Computed values

Ni2InSb (Pmma, orthorhombic) by DFT-PBE → average volume per atom 17.6 Å^3/atom
CdHgSTe (P3m1, trigonal) by PET-OMat-S (machine-learned potential) → elastic tensor component C44 6.37 GPa, Poisson's ratio from the Hill-averaged bulk and shear moduli 0.403, longitudinal acoustic velocity (polycrystalline average) 2.834 km/s, vt (polycrystal) 1.141 km/s, elastic Debye temperature θD 121.8 K
Sr2ZrSnO6 (I4/m, tetragonal), +1.6% uniaxial strain along [001] by LAK → calculated smallest direct gap 4.983 eV
KLaZr2O6 (Fm-3m, cubic) by LDA+U → compression modulus 182 GPa
BaCaZr2O6 (Pm, monoclinic), on the lattice of BaCaTi2O6 by revPBE → calculated smallest direct gap 3.275 eV
CuAu-ordered Ga0.5Al0.5As, +1.5% uniaxial strain along [100] by r²SCAN+D4 → hole effective mass (harmonic mean over directions) 0.202 m0, strain-induced change in total energy 1.877 meV/atom, tension-positive uniaxial stress 1.762 GPa
Mg2Cu3O5 (I-4m2, tetragonal) by MACE-MPA-0 (machine-learned potential) → GH 24.85 GPa, aggregate Young's modulus Y (VRH) 69.60 GPa, elastic tensor component C11 185.6 GPa, elastic tensor component C12 84.43 GPa, elastic tensor component C13 112.3 GPa, elastic tensor component C33 110.9 GPa
Ba4ZrO6 (R-3c, rhombohedral) by rigid-ion Morse (force field) → average volume per atom 18.7 Å^3/atom
GaAlAsSb (P3m1), +1% biaxial strain in the (0001) plane by PET-OMAD-S (machine-learned potential) → average volume per atom 26.0 Å^3/atom
In3B4As3Sb4 (R3m) by PET-OMAD-S (machine-learned potential) → compression modulus 69 GPa
ZrHfMn (Imma) by SevenNet-0 (machine-learned potential) → compression modulus 145 GPa
SrCaPb2O6 (P4/mmm) by DFT-PBEsol → average volume per atom 14.9 Å^3/atom
Hf2TiGeO8 (Cm) by DFT (LDA) → electron band mass 5.09 m0
SrAl2ZrO6 (R32, rhombohedral), at 4 GPa by DFT-PBEsol → volume change -2.033 %
ordered Ga0.5Al0.5N (P3m1, trigonal), +0.5% uniaxial strain along [1-100] by PET-OMat-S+D3(BJ) (machine-learned potential) (remark: without LO-TO splitting) → highest optical phonon frequency at Γ 704 cm⁻¹
BaZnC2O6 (R-3m, rhombohedral) by DFT-PBEsol → average volume per atom 12.1 Å^3/atom
cesium silver bismuth chloride (Fm-3m, cubic), on the lattice of Cs2AgInCl6 by DFT-PBE → lowest ω_opt(Γ) (< 0 if imaginary) -28.91 cm⁻¹
CdZnS2 (P3m1) by DFT-PBE → elastic tensor component C33 113.8 GPa, elastic tensor component C44 19.55 GPa
HfTi3Se8 (P-43m) by GFN1-xTB (tight binding) (remark: without LO-TO splitting) → highest optical phonon frequency at Γ 195 cm⁻¹
ordered In0.5Ga0.5N (P3m1, trigonal), -2.4% biaxial strain in the (0001) plane by HSE06@PBE → calculated band gap 1.19 eV; vs expt.: In0.5Ga0.5N (alloy, wurtzite, P63mc): band gap = 1.75 eV (film, 295 K, optical absorption)
Cd4S2TeSe (Amm2) by DFT (LDA) (remark: doubtful: it includes the strain energy of another functional's geometry) → energy difference ΔE with respect to the Pm arrangement having 46% dissimilar-atom pairs 15.40 meV/atom
ZrSi2O6 (C2, monoclinic), +3.6% uniaxial strain along [010] by DFT-PBEsol → strain-induced change in total energy 2.341 meV/atom, tension-positive uniaxial stress 1.488 GPa
wurtzite AlN (P63mc), +1.6% biaxial strain in the (10-10) plane, other dimensions held by HSEsol → calculated band gap 5.54 eV; vs expt.: unstrained AlN (hexagonal, P63mc): band gap = 6.0 eV
manganese metagermanate (R3c, rhombohedral) by DFT-r2SCAN (remark: not the ground state) → a-axis lattice constant 5.142 angstrom, unit-cell parameter c 12.98 angstrom, D_calc 5.885 g/cm³, average nearest-neighbour interatomic distance 1.920 angstrom, shortest Ge nearest-neighbour distance 1.880 angstrom, maximum first-shell bond length around germanium 1.950 angstrom; vs expt.: MnGeO3 (orthopyroxene (enstatite type), Pbca): density = 4.777 g/cm³ (X-ray lattice constants)